Simulation summary

rhombohedral MgFeO3 (R-3), +2% strain applied along the [0001] axis | DFT-PBEsol | magnetic moment: 0.40 μB per atom
clausthalite (PbSe) | DFT-PBE | V/N: 30.1 Å^3/atom [experimental value: volume = 28.67 Å³/atom (298 K, diffraction)]
orthorhombic Li2CoSnS4 (Fmm2) | MACE-MPA-0 (machine-learned potential) | incompressibility: 38 GPa
SrHfBi2Sb2 (Aem2), +3% biaxial strain in the (100) plane, other dimensions held | PET-MAD-S 1.6 (machine-learned potential) | energy relative to the unstrained structure: 20.39 meV atom⁻¹ | average in-plane stress (tensile positive): 3.353 GPa
hexagonal SbTaS2Se2 (P-6m2), under uniaxial strain of +1% in the [11-20] direction, other dimensions fixed | vdW-DF-C09 | average DOS within approximately ±0.2 eV of the Fermi level: 0.621 states/eV per atom
orthorhombic Ni3C (Pnma) | DFT-r2SCAN | average DOS within approximately ±0.4 eV of the Fermi level: 0.550 states/eV per atom
tetragonal ordered In0.5Ga0.5N (P-4m2) | HSE06@PBE | calculated bandgap energy: 1.35 eV [experimental value: In0.5Ga0.5N (alloy, wurtzite, P63mc): band gap = 1.75 eV (film, 295 K, optical absorption)]
hexagonal Ti (P6/mmm) | GFN1-xTB (tight binding) | V/N: 18.2 Å^3/atom [experimental value: Ti (P63/mmc): volume = 17.64 Å³/atom (diffraction)]
monoclinic ordered Sn0.25Ge0.75S (Pm), +1% strain applied along the [100] axis | DFT-PBEsol | energy relative to the unstrained structure: 0.263 meV atom⁻¹ | uniaxial stress σ (positive in tension): 0.424 GPa
tetragonal ordered Sr0.5Ba0.5ZrO3 (P4/mmm) | DFT-r2SCAN (remark: doubtful: it includes the strain energy of another functional's geometry) | formation energy per atom: -3.61 eV per atom
tetragonal ordered SrZr0.5Ti0.5O3 (P4/mmm), 67% unlike-species pairs, P4/mmm ordering | revPBE (remark: doubtful: it includes the strain energy of another functional's geometry) | total-energy difference E − E(ordered Fm-3m): 12.48 meV atom⁻¹
tetragonal ordered Ta0.5Nb0.5Ni3 (P4/mmm) | DFT-PBE | V/N: 12.5 Å^3/atom
BaCaHf2O6 (Pmm2), at 2 GPa | DFT-PBEsol | calculated bandgap energy: 3.71 eV
CdHgZnS3 (P3m1) | Stillinger-Weber (force field) | lowest zone-centre optic mode frequency (negative when imaginary): 56.37 cm-1
GdCo3B2 (P6/mmm), -1.5% uniaxial strain along [0001] | DFT-PBEsol | magnetic moment: 1.16 μB per atom [experimental value: unstrained GdCo3B2 (P6/mmm): saturation moment per atom = 1.15 μB]
ordered In0.75Ga0.25Se, 2D sheet, isotropic in-plane strain of +4% | DFT-PBEsol | calculated bandgap energy: 0.96 eV